When a neutral Co vacancy (VCo) (site 2 of 3) in Co5FeNi12 (space group Cmmm) (36-atom supercell) is calculated with HSE12s, the electronic density of states near the Fermi level (within about 0.4 eV) is 0.285 states/eV per atom, the spin polarisation in the vicinity of the Fermi level is -26.66 %, the cell spin magnetic moment is 49.22 Bohr magnetons and the largest single-site spin moment (m_max) is 3.429 Bohr magnetons.
We ran DFT-LDA on a neutral Sn vacancy (VSn) in AgSn4 (space group C2/m) (30-atom supercell) and found that its electronic density of states near the Fermi level (within about 0.4 eV) is 0.430 states/eV per atom.
We ran DFT-LDA on substitutional Sb on the Ge site (Sb(Ge)) in ordered TaVGe0.5Si0.5 (space group P4mm) (1 out of 4) and found that its electronic density of states near the Fermi level (within about 0.4 eV) is 0.640 states/eV per atom.
We ran HISS on a neutral Pd vacancy in Y2IrPdC (space group P4/mmm) (40-atom cell) and found that its electronic density of states near the Fermi level (within about 0.4 eV) is 0.327 states/eV per atom.
We ran r²SCAN+rVV10 on Na substituting for Ca in CaScNi2Al4 (space group Amm2) (1 in 4) and found that its electronic density of states near the Fermi level (within about 0.4 eV) is 0.452 states/eV per atom.
When a neutral Al vacancy (VAl) (site 1 of 6) in Al12NbTiW2 (space group Pmmm) (32-atom supercell) is calculated with DFT (PBEsol), the electronic density of states near the Fermi level (within about 0.4 eV) is 0.237 states/eV per atom.
We ran r2SCAN meta-GGA on substitutional Pd on the Ni site (PdNi) (next to 2 Fe, 2 Mn and 8 Ni) in FeMnNi6 (space group P4/mmm) (1 out of 24) and found that its electronic density of states near the Fermi level (within about 0.4 eV) is 0.507 states/eV per atom, its spin polarisation in the vicinity of the Fermi level is -41.15 %, its cell spin magnetic moment is 43.39 Bohr magnetons and its largest single-site spin moment (m_max) is 3.701 Bohr magnetons.
When a neutral Ta vacancy (VTa) in Ge3Ta2Zr3 (space group P63/mcm) (32-atom supercell) is calculated with AM05, the electronic density of states near the Fermi level (within about 0.4 eV) is 0.551 states/eV per atom.
We ran r2SCAN meta-GGA on a neutral Mo antisite on the W site (MoW) in Mo2Ru3W (space group P-6m2) (54-atom supercell) and found that its electronic density of states near the Fermi level (within about 0.4 eV) is 0.868 states/eV per atom.
When YFe4P12 (space group Im-3) is calculated with r2SCAN meta-GGA, the electronic density of states near the Fermi level (within about 0.4 eV) is 0.524 states/eV per atom.
When Lu substituting for Nb in delta′-NbN (space group P63/mmc) (1 in 18) is calculated with HSE06 hybrid DFT, the electronic density of states near the Fermi level (within about 0.4 eV) is 0.212 states/eV per atom.
We ran DFT (PBEsol) on In8Pt6Si (space group R-3) and found that its electronic density of states near the Fermi level (within about 0.4 eV) is 0.256 states/eV per atom, its isotropic shear modulus μ (Hill approximation) is 45.32 GPa, its Young's modulus (Voigt–Reuss–Hill average) is 121.9 GPa, its C11 is 180.0 GPa, its C12 is 109.4 GPa and its C13 is 99.49 GPa.
When Ba2MgPd4Sb3 (space group P-4m2) is calculated with r2SCAN meta-GGA, the electronic density of states near the Fermi level (within about 0.4 eV) is 0.426 states/eV per atom.
We ran DFT (PBEsol) on Ca2Ga2SrZn2 (space group R-3m) (remark: doubtful) and found that its electronic density of states near the Fermi level (within about 0.4 eV) is 0.442 states/eV per atom.
We ran r2SCAN meta-GGA on Hf2CoNiGe4 (space group Pm) and found that its electronic density of states near the Fermi level (within about 0.4 eV) is 0.408 states/eV per atom.
We ran DFT-LDA on Co3FeIr4 (space group C2/m) and found that its electronic density of states near the Fermi level (within about 0.4 eV) is 1.476 states/eV per atom, its spin polarisation in the vicinity of the Fermi level is 0.81 % and its largest single-site spin moment (m_max) is 2.370 Bohr magnetons.
When Fe3Ge (space group Pm-3m) is calculated with r²SCAN+rVV10, the electronic density of states near the Fermi level (within about 0.4 eV) is 0.497 states/eV per atom and the largest single-site spin moment (m_max) is 2.709 Bohr magnetons. In experiments on it, the ordered moment is 2.2 μB (for Fe, magnetization and Mossbauer spectroscopy).
We ran DFT-LDA on substitutional Co on the Ni site (CoNi) (site 2 of 3) in Fe7Ni6Pt (space group P4/mmm) (Co doping level: 16.7%) and found that its electronic density of states near the Fermi level (within about 0.4 eV) is 1.159 states/eV per atom, its spin polarisation in the vicinity of the Fermi level is 0.99 %, its cell spin magnetic moment is 19.9 Bohr magnetons and its largest single-site spin moment (m_max) is 2.405 Bohr magnetons.
We ran r²SCAN+SOC on Pd4V3 (space group P6/mmm) and found that its electronic density of states near the Fermi level (within about 0.4 eV) is 0.869 states/eV per atom.
We ran HSE06 hybrid DFT on a neutral Au-on-Ge antisite (4-fold site) in Ba2MgAu4Ge3 (space group P-4m2) (30-atom cell) and found that its electronic density of states near the Fermi level (within about 0.4 eV) is 0.402 states/eV per atom.
We ran AM05 on Zr4CuGa (space group I422) and found that its electronic density of states near the Fermi level (within about 0.4 eV) is 1.088 states/eV per atom.
We ran DFT-LDA on Al4CuIrNi2 (space group Pmm2) and found that its electronic density of states near the Fermi level (within about 0.4 eV) is 0.332 states/eV per atom.
When substitutional Ti on the Zr site (TiZr) (site 2 of 2) in C5Nb2WZr2 (space group Cm) (1 out of 6) is calculated with HSE06 hybrid DFT, the electronic density of states near the Fermi level (within about 0.4 eV) is 0.243 states/eV per atom.
When substitutional Sn on the Al site (SnAl) (next to 6 Al and 6 Cu) in Al2Cu3Ni3 (space group P3m1) (Sn doping level: 25%) is calculated with r2SCAN meta-GGA, the electronic density of states near the Fermi level (within about 0.4 eV) is 0.638 states/eV per atom, the spin polarisation in the vicinity of the Fermi level is -45.24 %, the cell spin magnetic moment is 3.378 Bohr magnetons and the largest single-site spin moment (m_max) is 0.809 Bohr magnetons.
When a neutral Sc antisite on the Pd site (ScPd) in AgPdSc2 (space group Fm-3m) (32-atom supercell) is calculated with MS-B86bl, the electronic density of states near the Fermi level (within about 0.4 eV) is 0.792 states/eV per atom.
We ran optB88-vdW on a neutral Sr-on-Bi antisite (4-fold site) in SrPd2Bi2 (space group P-1) (30-atom cell) and found that its electronic density of states near the Fermi level (within about 0.4 eV) is 0.467 states/eV per atom.
We ran HSE06 hybrid DFT on neutral interstitial In (In(i)) in In3RuY (space group Pm-3m) (30-atom supercell) and found that its electronic density of states near the Fermi level (within about 0.4 eV) is 0.297 states/eV per atom.
We ran r²SCAN+D3(BJ) on the neutral N interstitial (N(i)) in Cu2RhSe4 (space group P2/m) (28-atom supercell) and found that its electronic density of states near the Fermi level (within about 0.4 eV) is 0.360 states/eV per atom.
We ran DFT (PBEsol) on Co8Ge (space group I4/mmm) and found that its electronic density of states near the Fermi level (within about 0.4 eV) is 1.085 states/eV per atom, its spin polarisation in the vicinity of the Fermi level is -48.20 % and its largest single-site spin moment (m_max) is 1.484 Bohr magnetons.
We ran HSE06 hybrid DFT on Ga substituting for Ge (site 1 of 3) in Ge3Si3C4 (space group Imm2) (1 in 15) and found that its electronic density of states near the Fermi level (within about 0.4 eV) is 0.085 states/eV per atom.
When Mn substituting for Y in Y2BiO2 (space group I4/mmm) (1 in 10) is calculated with HSE06 hybrid DFT, the electronic density of states near the Fermi level (within about 0.4 eV) is 0.108 states/eV per atom, the spin polarisation in the vicinity of the Fermi level is -0.08 %, the cell spin magnetic moment is 4.015 Bohr magnetons and the largest single-site spin moment (m_max) is 3.380 Bohr magnetons.
We ran r²SCAN+rVV10 on substitutional Sn on the In site (SnIn) (site 1 of 2) in In3NiSc4 (space group P4/mmm) (1 out of 12) and found that its electronic density of states near the Fermi level (within about 0.4 eV) is 0.518 states/eV per atom, its spin polarisation in the vicinity of the Fermi level is 20.27 % and its largest single-site spin moment (m_max) is 0.494 Bohr magnetons.